Computed values

[r2SCAN+rVV10] Se3TaTeW (P3m1), under biaxial strain of +1.5% in the (0001) plane: lattice constant a = 3.481 Å, length of lattice vector c = 13.28 Å, calculated density = 8.689 g/cc, mean nearest-neighbour distance = 2.608 Å, minimum first-shell coordination distance d_min of Se = 2.572 Å, distance from Se to its farthest first-shell neighbor = 2.576 Å
[PBEsol] Sc2GeO5 (Cmc21) (remark: without LO-TO splitting): highest optical phonon frequency at Γ = 861 cm⁻¹
[Stillinger-Weber (force field)] Cd6S5Se (P31m): K0 = 60 GPa
[r2SCAN-L] GaHf2P (P6_3/mmc): average DOS within approximately ±0.2 eV of the Fermi level = 0.383 states/eV per atom
[MACE-MPA-0 (machine-learned potential)] Mg2NbAg3 (P4/mmm): E_f = 0.0 eV atom⁻¹
[SOGGA] HgS2Se2Zn3 (Pm): conduction-band effective mass = 0.10 m_e
[Stillinger-Weber (force field)] Cd3Hg2SeTe4 (R3m): cell volume per atom = 33 Å3/atom
[MACE-MPA-0+D3(BJ) (machine-learned potential)] AuInSTe (I212121) (remark: without LO-TO splitting): highest optical phonon frequency at Γ = 279 cm⁻¹
[HSE06+BSE] AlSiO3 (P-31m): exciton binding energy (lowest direct state) = 1.497 eV, EX (lowest bright state) = 5.699 eV, n(589 nm) with excitonic effects = 1.748
[r2SCAN] orthorhombic CaGeO3 perovskite, under uniaxial strain of +0.5% in the [001] direction: cell volume per atom = 10 Å3/atom; vs lab value: unstrained CaGeO3 (Pnma): volume = 10.32 Å³/atom (diffraction)
[MACE-MPA-0 (machine-learned potential)] AlHf2In (I-4m2): lowest q = 0 optical phonon frequency ν_opt (minus sign if imaginary) = 67.90 cm⁻¹
[HISS] GeHfMo (Pnma), under biaxial strain of +4.5% in the (100) plane: cell volume per atom = 18 Å3/atom
[HSE06] SrAg4P2 (R-3m): E_f = -0.3 eV atom⁻¹
[MS2] CaN6Sr2Zr3 (C2/m) (remark: doubtful: it includes the strain energy of another functional's geometry): ΔH_mix relative to CaZrN2 (R-3m) and SrZrN2 (R-3m) = 13.68 meV per atom
[r2SCAN] GaKSi (P-6m2) (remark: doubtful): hole conductivity effective mass (directional harmonic mean) = 0.172 m_e
[HISS] Bi4MgO8 (P-1), +2% biaxial strain parallel to (001), zero out-of-plane strain: calculated direct band gap = 2.768 eV, strain energy = 8.467 meV per atom, mean biaxial stress (tension positive) = 4.299 GPa
[r2SCAN+D3(BJ)] Bi2VSbO8 (I-4): conduction-band effective mass = 2.27 m_e
[r2SCAN] NiPd3Si2 (P-4m2): E_f = -0.5 eV atom⁻¹
[r2SCAN] LiPt5 (C2/m): E_f = -0.3 eV atom⁻¹
[r2SCAN] Ag2Zn2AlGaSe6 (P1): cell volume per atom = 24 Å3/atom
[MS0] N2ScY (Cmmm): conduction-band effective mass = 0.22 m_e
[r2SCAN] ReB2-type B2Ru (P6_3/mmc), under uniaxial strain of +2% in the [0001] direction (remark: without LO-TO splitting): highest optical phonon frequency at Γ = 672 cm⁻¹
[HSE06] AlIn2N4Sc (R-3m), under 8 GPa: calculated direct band gap = 3.221 eV
[PBEsol] Mn3AuN (P-4m2): elastic constant C33 = 263.7 GPa, elastic constant C44 = 79.15 GPa, highest zone-center phonon frequency of the computed cell = 641.9 cm⁻¹, largest local spin magnetic moment μ_spin = 2.690 Bohr magnetons, polycrystalline Poisson's ratio ν (Hill average) = 0.255, aggregate compressional wave velocity VP = 4.838 km/s
[LDA] zinc-blende ZnS (F-43m), +0.5% biaxial strain in the (111) plane: cell volume per atom = 19 Å3/atom; vs lab value: unstrained ZnS (F-43m): volume = 19.84 Å³/atom (diffraction)
[r2SCAN] B2Na2O6Zr (R-3m): E_f = -2.8 eV atom⁻¹
[PBEsol+U] cubic perovskite BaMoO3 (Pm-3m): lowest q = 0 optical phonon frequency ν_opt (minus sign if imaginary) = 137.2 cm⁻¹
[r2SCAN+D3(BJ)] IrSe4Sn (C2/m), under biaxial strain of +0.8% in the (100) plane: calculated electronic band gap = 0.0 eV
[r2SCAN] Al6CoIr2Nb2Ti (Cmmm): cell volume per atom = 15 Å3/atom
[HSE06+D3(BJ)] S2Se4Sn2Zr (P3m1): calculated direct band gap = 1.556 eV
[r2SCAN] MgO4W (Cmcm) (remark: without LO-TO splitting): highest optical phonon frequency at Γ = 991 cm⁻¹; vs lab value: MgO4W (P2/c): highest zone-centre phonon = 917 cm⁻¹ (Raman spectroscopy)
[PBEsol] AuHf4Ir (P4/mmm), +3% uniaxial deformation along [001], cell otherwise fixed (remark: without LO-TO splitting): highest optical phonon frequency at Γ = 167 cm⁻¹